Computed values

InGaS3 (No. 161) by GGA-PBE → elastic constant C44 13.82 GPa, Hill-averaged Poisson ratio 0.368, polycrystalline longitudinal elastic wave velocity v_l 4.811 km s⁻¹, transverse acoustic velocity v_T in polycrystalline form 2.196 km s⁻¹, Debye temperature (elastic) 268.2 K
TiVN2 (No. 123) by PET-OMat-S (machine-learned potential) → elastic constant C44 129.5 GPa, Hill-averaged Poisson ratio 0.266, polycrystalline longitudinal elastic wave velocity v_l 9.259 km s⁻¹, transverse acoustic velocity v_T in polycrystalline form 5.227 km s⁻¹, Debye temperature (elastic) 825.6 K
ScGaN2 (No. 123) by GGA-PBE → elastic constant C44 147.2 GPa
Cd8Se4TeS3 (No. 160) by Stillinger-Weber (force field) → elastic constant C44 30.05 GPa, maximum zone-centre phonon frequency ω_max of the modelled cell 353.9 cm⁻¹, mixing enthalpy with respect to R3m Cd2SeTe and R3m Cd2SeS 8.579 meV/atom
NiCu4 (No. 166) by MACE-MPA-0 (machine-learned potential) → elastic constant C44 45.83 GPa, Hill-averaged Poisson ratio 0.329, polycrystalline longitudinal elastic wave velocity v_l 4.943 km s⁻¹, transverse acoustic velocity v_T in polycrystalline form 2.495 km s⁻¹, Debye temperature (elastic) 366.2 K
NbN (No. 109) by r²SCAN → elastic constant C44 220.9 GPa, Hill-averaged Poisson ratio 0.203, polycrystalline longitudinal elastic wave velocity v_l 8.974 km s⁻¹, transverse acoustic velocity v_T in polycrystalline form 5.475 km s⁻¹, Debye temperature (elastic) 812.7 K; vs experiment: NbN (hexagonal epsilon-NbN, P63/mmc): Poisson's ratio 0.272 (ceramic, 300 K, ultrasonic interferometry), longitudinal speed of sound 8.77 km/s (ceramic, 300 K, ultrasonic interferometry), transverse speed of sound 4.91 km/s (ceramic, 300 K, ultrasonic interferometry); NbN (phase not stated): Debye temperature 309 K
CoPt3Pd8Ni4 (R3m) by MACE-MPA-0 (machine-learned potential) → elastic constant C44 51.02 GPa, maximum zone-centre phonon frequency ω_max of the modelled cell 262.8 cm⁻¹
In2PSb (P3m1) by PET-OMAD-S+D3(BJ) (machine-learned potential) → elastic constant C44 15.50 GPa, Hill-averaged Poisson ratio 0.337, polycrystalline longitudinal elastic wave velocity v_l 3.817 km s⁻¹, transverse acoustic velocity v_T in polycrystalline form 1.891 km s⁻¹, Debye temperature (elastic) 206.3 K
CoAg (No. 194) by EAM (force field) → elastic constant C44 41.94 GPa, Hill-averaged Poisson ratio 0.351, polycrystalline longitudinal elastic wave velocity v_l 4.702 km s⁻¹, transverse acoustic velocity v_T in polycrystalline form 2.250 km s⁻¹, Debye temperature (elastic) 310.5 K
KNiFeAs2 (I-4m2) by MACE-MPA-0 (machine-learned potential) → elastic constant C44 19.51 GPa, Hill-averaged Poisson ratio 0.294, polycrystalline longitudinal elastic wave velocity v_l 3.680 km s⁻¹, transverse acoustic velocity v_T in polycrystalline form 1.988 km s⁻¹, Debye temperature (elastic) 243.9 K
Mn2ZnAl (No. 123) by MACE-MPA-0 (machine-learned potential) → elastic constant C44 118.3 GPa, Hill-averaged Poisson ratio 0.267, polycrystalline longitudinal elastic wave velocity v_l 6.053 km s⁻¹, transverse acoustic velocity v_T in polycrystalline form 3.414 km s⁻¹, Debye temperature (elastic) 476.5 K
CaMnCoP2 (No. 119) by PET-OMat-S (machine-learned potential) → elastic constant C44 77.28 GPa, Hill-averaged Poisson ratio 0.138, polycrystalline longitudinal elastic wave velocity v_l 5.890 km s⁻¹, transverse acoustic velocity v_T in polycrystalline form 3.818 km s⁻¹, Debye temperature (elastic) 508.3 K